When tetragonal Cu1 Ru1 W1 (I4mm) (+1% biaxial strain in the (110) plane) is calculated with DFT (r2SCAN), the lattice constant a is 3.142 Å, the lattice parameter c is 8.482 Å, the mass density is 13.82 g/cm^3, the mean nearest-neighbour distance is 2.611 Å, the distance from tungsten to the closest atom in its first coordination shell is 2.604 Å and the longest W–neighbour distance in the first coordination sphere is 3.142 Å.

When triclinic C$_{50}$H$_{48}$N$_{6}$O$_{2}$ (P$\bar{1}$) is calculated with rVV10, the lattice constant a is 9.765 Å, the b lattice parameter is 10.11 Å, the lattice parameter c is 11.51 Å, the mass density is 1.278 g/cm^3 and the mean nearest-neighbour distance is 1.141 Å. Measurements on C50H48N6O2 (P-1) find a = 10.006, b = 10.014, c = 11.649 Å (100 K, X-ray diffraction, on the paper's own axes).

When NbV5 (P-3m1) (-2% uniaxial strain along [0001]) is calculated with DFT (r2SCAN), the lattice constant a is 4.344 Å, the lattice parameter c is 5.161 Å, the mass density is 6.844 g/cm^3, the mean nearest-neighbour distance is 2.510 Å, the distance from niobium to the closest atom in its first coordination shell is 2.580 Å and the longest Nb–neighbour distance in the first coordination sphere is 2.665 Å.

We ran DFT (PBEsol) on orthorhombic ordered In$_{0.8}$Al$_{0.2}$As$_{0.8}$Sb$_{0.2}$ (Imm2) and found that its lattice constant a is 4.313 Å, its b lattice parameter is 4.315 Å, its lattice parameter c is 30.35 Å, its mass density is 5.337 g/cm^3 and its mean nearest-neighbour distance is 2.613 Å.

We ran DFT (r2SCAN) on tetragonal Ta1 Ti1 (P4/nmm) and found that its lattice constant a is 3.307 Å, its lattice parameter c is 6.466 Å, its mass density is 10.74 g/cm^3, its mean nearest-neighbour distance is 2.822 Å, its distance from tantalum to the closest atom in its first coordination shell is 2.813 Å and its longest Ta–neighbour distance in the first coordination sphere is 3.307 Å.

When monoclinic C$_{2}$H$_{6}$Hg$_{2}$O$_{6}$S$_{2}$ (C2/c) (at 4.5 GPa) is calculated with r²SCAN+D3(BJ), the lattice constant a is 14.15 Å, the b lattice parameter is 7.848 Å, the lattice parameter c is 8.536 Å, the mass density is 5.107 g/cm^3, the mean nearest-neighbour distance is 1.385 Å and the distance from mercury to the closest atom in its first coordination shell is 2.270 Å.

When tetragonal Cr2 Ta3 (I4/mmm) (+2.4% biaxial strain in the (001) plane) is calculated with DFT (r2SCAN), the lattice constant a is 3.188 Å, the lattice parameter c is 15.49 Å, the mass density is 13.64 g/cm^3, the mean nearest-neighbour distance is 2.684 Å, the distance from tantalum to the closest atom in its first coordination shell is 2.674 Å and the longest Ta–neighbour distance in the first coordination sphere is 3.245 Å.

When cubic N1 Si1 Y3 (Pm$\bar{3}$m) is calculated with DFT (r2SCAN), the lattice constant a is 4.692 Å.

When hexagonal Mo1 Re1 Te4 (P$\bar{6}$m2) (at 6 GPa) is calculated with r²SCAN+rVV10, the lattice constant a is 3.496 Å, the lattice parameter c is 13.11 Å, the mass density is 9.480 g/cm^3, the mean nearest-neighbour distance is 2.681 Å, the distance from rhenium to the closest atom in its first coordination shell is 2.662 Å and the longest Re–neighbour distance in the first coordination sphere is 2.662 Å.

When triclinic Cu2 In2 Mg1 S5 (P1) is calculated with DFT (r2SCAN), the lattice constant a is 6.782 Å, the b lattice parameter is 6.783 Å, the lattice parameter c is 10.45 Å, the mass density is 4.172 g/cm^3 and the mean nearest-neighbour distance is 2.351 Å.

We ran DFT (PBEsol) on Li6Ba4TaNbN8 (C2) and found that its lattice constant a is 11.20 Å, its b lattice parameter is 5.585 Å, its lattice parameter c is 10.95 Å, its mass density is 5.420 g/cm^3, its mean nearest-neighbour distance is 2.145 Å and its ∠(a, c) of the conventional cell is 119.1 deg.

When NaGaTe2 (P-4m2) is calculated with hybrid DFT (HSE06), the lattice constant a is 4.289 Å, the lattice parameter c is 7.464 Å, the mass density is 4.209 g/cm^3, the mean nearest-neighbour distance is 2.750 Å, the distance from tellurium to the closest atom in its first coordination shell is 2.649 Å and the longest Te–neighbour distance in the first coordination sphere is 2.649 Å.

We ran DFT (r2SCAN) on orthorhombic In2 Te1 (Cmcm) and found that its lattice constant a is 4.394 Å, its b lattice parameter is 13.15 Å, its lattice parameter c is 6.390 Å, its mass density is 6.428 g/cm^3, its mean nearest-neighbour distance is 3.073 Å and its distance from indium to the closest atom in its first coordination shell is 3.059 Å. In experiments on In2 Te1 (phase not stated), the density is 6.47 g/cm³.

When chalcopyrite zinc germanium phosphide (-1.5% biaxial strain in the (110) plane) is calculated with hybrid DFT (HSE06), the lattice constant a is 5.453 Å, the lattice parameter c is 10.58 Å, the mass density is 4.224 g/cm^3, the mean nearest-neighbour distance is 2.319 Å, the distance from germanium to the closest atom in its first coordination shell is 2.308 Å and the longest Ge–neighbour distance in the first coordination sphere is 2.321 Å. In the lab, unstrained ZnGeP2 (I-42d) shows a = 5.465 Å and a density of 4.146 g/cm³ (single crystal).

We ran DFT (r2SCAN) on hexagonal Al3 Hf3 Ni1 Pt2 (P$\bar{6}$2m) (+1.6% uniaxial strain along [0001]) and found that its lattice constant a is 7.002 Å, its lattice parameter c is 3.560 Å, its mass density is 11.70 g/cm^3, its mean nearest-neighbour distance is 2.623 Å, its distance from hafnium to the closest atom in its first coordination shell is 2.785 Å and its longest Hf–neighbour distance in the first coordination sphere is 3.080 Å.

We ran DFT (PBEsol) on TaNbVO6 (Cm) (spins parallel) and found that its lattice constant a is 9.843 Å, its b lattice parameter is 3.697 Å, its lattice parameter c is 6.683 Å, its mass density is 6.402 g/cm^3 and its mean nearest-neighbour distance is 1.891 Å.

We ran hybrid DFT (HSE06) on monoclinic ordered InGaS$_{0.5}$Te$_{2.5}$ (Cm) (+1.5% biaxial strain in the (100) plane) and found that its lattice constant a is 14.08 Å, its b lattice parameter is 4.264 Å, its lattice parameter c is 12.44 Å, its mass density is 5.092 g/cm^3, its mean nearest-neighbour distance is 2.604 Å and its distance from sulfur to the closest atom in its first coordination shell is 2.519 Å.

We ran DFT (r2SCAN) on trigonal Ag3 Au3 Cu1 In5 (P3m1) (remark: doubtful: the k-mesh, or the interpolation on it, may be too coarse) and found that its lattice constant a is 5.709 Å and its lattice parameter c is 9.215 Å.

When monoclinic Al2 F8 Hf1 (C2/m) is calculated with hybrid DFT (HSE06), the lattice constant a is 8.414 Å, the b lattice parameter is 6.839 Å, the lattice parameter c is 5.175 Å, the mass density is 4.288 g/cm^3, the mean nearest-neighbour distance is 1.919 Å and the ∠(a, c) of the conventional cell is 90.36 deg.

We ran hybrid DFT (HSE06) on La2YScO6 (P21/c) (+1.6% biaxial strain in the (001) plane) and found that its lattice constant a is 5.849 Å, its b lattice parameter is 6.039 Å, its lattice parameter c is 10.06 Å, its mass density is 5.832 g/cm^3, its mean nearest-neighbour distance is 2.196 Å and its distance from yttrium to the closest atom in its first coordination shell is 2.243 Å.

We ran DFT (PBEsol) on a sheet of UNI and found that its lattice constant a is 3.847 Å, its mean nearest-neighbour distance is 2.598 Å and its z$_{max}$ − z$_{min}$ of the atomic positions is 6.098 Å.

We ran DFT (r2SCAN) on trigonal In2 Ni3 (P$\bar{3}$m1) and found that its lattice constant a is 4.104 Å, its lattice parameter c is 5.311 Å, its mass density is 8.696 g/cm^3 and its mean nearest-neighbour distance is 2.502 Å.

When Y4CdAuZn2 (Pmm2) (+0.75% biaxial strain in the (100) plane) is calculated with DFT (r2SCAN), the lattice constant a is 3.596 Å, the b lattice parameter is 5.142 Å, the lattice parameter c is 10.26 Å, the mass density is 6.968 g/cm^3, the mean nearest-neighbour distance is 3.090 Å and the distance from gold to the closest atom in its first coordination shell is 3.109 Å.

When W (Im-3m) (-1.5% uniaxial strain along [111]) is calculated with DFT (r2SCAN), the lattice constant a is 3.166 Å, the mass density is 19.25 g/cm^3, the mean nearest-neighbour distance is 2.706 Å, the distance from tungsten to the closest atom in its first coordination shell is 2.706 Å, the longest W–neighbour distance in the first coordination sphere is 2.753 Å and the mean strain normal to the load axis is 0.414 %. When unstrained W (Im-3m) is measured, a = 3.165 Å (powder, X-ray diffraction standard value). When unstrained W (bcc, Im-3m) is measured, the density is 19.3 g/cm³ (wire).

When monoclinic ordered ZnSn$_{0.5}$Ge$_{0.5}$As$_{2}$ (C2) is calculated with DFT (r2SCAN), the lattice constant a is 8.159 Å, the b lattice parameter is 11.49 Å, the lattice parameter c is 5.770 Å, the mass density is 5.396 g/cm^3 and the mean nearest-neighbour distance is 2.473 Å.

We ran DFT (PBEsol) on NaCaSbCl6 (P312) and found that its lattice constant a is 6.871 Å, its lattice parameter c is 6.080 Å, its mass density is 2.655 g/cm^3 and its mean nearest-neighbour distance is 2.683 Å.

When monoclinic Ag1 Ca1 Mg1 Sr1 (Pm) is calculated with DFT (PBEsol), the lattice constant a is 6.485 Å, the b lattice parameter is 4.638 Å, the lattice parameter c is 8.913 Å, the mass density is 3.452 g/cm^3 and the mean nearest-neighbour distance is 3.057 Å.

When rhombohedral Ba3 Er1 S6 V1 (R$\bar{3}$c) is calculated with DFT (PBE), the lattice constant a is 12.02 Å and the lattice parameter c is 13.50 Å.

We ran DFT (r2SCAN) on rhombohedral C1 Si8 Sn5 (R3m) and found that its lattice constant a is 4.038 Å, its lattice parameter c is 70.26 Å, its mass density is 4.168 g/cm^3 and its mean nearest-neighbour distance is 2.395 Å.

When tetragonal Ag1 In8 (I4/mmm) (at 2 GPa) is calculated with DFT (r2SCAN), the lattice constant a is 9.797 Å, the lattice parameter c is 4.493 Å, the mass density is 7.904 g/cm^3 and the mean nearest-neighbour distance is 3.164 Å.

We ran DFT (PBEsol) on orthorhombic C1 Ga1 Ru2 Y1 (Cmcm) and found that its lattice constant a is 3.875 Å, its b lattice parameter is 10.94 Å, its lattice parameter c is 7.230 Å, its mass density is 8.074 g/cm^3 and its mean nearest-neighbour distance is 2.144 Å.

When trigonal Nb2 Sc1 Ta6 (P$\bar{3}$m1) (+2% uniaxial strain along [11-20]) is calculated with DFT (r2SCAN), the lattice constant a is 4.690 Å, the lattice parameter c is 8.693 Å, the mass density is 13.01 g/cm^3, the mean nearest-neighbour distance is 2.795 Å, the distance from niobium to the closest atom in its first coordination shell is 2.737 Å and the longest Nb–neighbour distance in the first coordination sphere is 2.943 Å.